## In3GaPAs3 [P3m1], +1.5% biaxial strain in the (0001) plane, other dimensions held
PBEsol+D3(BJ) results
calculated bandgap energy: 0.0 eV

## AlGa<sub>5</sub>P<sub>2</sub>As<sub>4</sub> [Pmm2, No. 25]
GFN1-xTB (tight binding) results
Debye temperature derived from elastic moduli: 292.1 K

## titanium lead silicide Ti<sub>5</sub>PbSi<sub>2</sub> [I4/mcm, No. 140], on the lattice of Ti5GeSi2
r²SCAN results
average nearest-neighbor distance ⟨d<sub>NN</sub>⟩: 2.559 Å
mean distance between the lead site and the 10 closest atoms: 2.778 Å

## rhodium gallium carbide Rh<sub>3</sub>GaC [Pm-3m, No. 221]
WC results
calculated bandgap energy: 0.0 eV

## Cd<sub>5</sub>S<sub>4</sub>Se [I4/m, No. 87]
PBEsol results
R(589 nm): 32.15 %
refractive index n (λ = 589 nm): 3.607
k at 589 nm: 0.199
refractive index n (λ = 193 nm): 1.442
k at 193 nm: 2.041

## intermetallic Ti<sub>3</sub>V<sub>3</sub>MoCo [Fmmm, No. 69]
LDA results
remark: doubtful: it includes the strain energy of another functional's geometry
configurational energy (R-3 ordering taken as zero): 14.33 meV per atom

## B1 tantalum(IV) carbide
rSCAN results
electronic DOS in a window of about ±0.2 eV centered on the Fermi energy: 0.295 states/eV per atom
Fermi velocity averaged over the Fermi surface: 10.20 10⁵ m/s

## Sc3As2Bi [P63/mmc]
r²SCAN results
calculated bandgap energy: 0.0 eV

## IrPTe [P2<sub>1</sub>/c, No. 14]
RS-DDH results
calculated bandgap energy: 0.9 eV

## intermetallic Nb<sub>6</sub>GaBi [Pm-3, No. 200]
N12 results
formation energy per atom: -0.1 eV/atom

## Ti2S3Te [P3m1], at 6 GPa
r²SCAN+rVV10 results
volume per atom: 19 A^3/atom

## intermetallic CoCu<sub>8</sub> [I4/mmm, No. 139]
OFR2 results
remark: doubtful: it includes the strain energy of another functional's geometry
formation energy per atom: 0.1 eV/atom

## chromium manganese selenide Cr<sub>3</sub>MnSe<sub>8</sub> [R-3m, No. 166], -3% biaxial strain in the (0001) plane
PBEsol+DMFT results
calculated bandgap energy: 0.0 eV

## cubic caesium lead bromide [Pm-3m, No. 221]
LDA results
formation energy per atom: -1.6 eV/atom

## Cd<sub>4</sub>S<sub>3</sub>Te [Pm, No. 6]
LDA results
remark: doubtful: it includes the strain energy of another functional's geometry
formation energy per atom: -0.6 eV/atom

## C15 Co<sub>2</sub>Ta
PBEsol results
volume per atom: 12 A^3/atom
experimental value: volume = 12.59 Å³/atom (diffraction)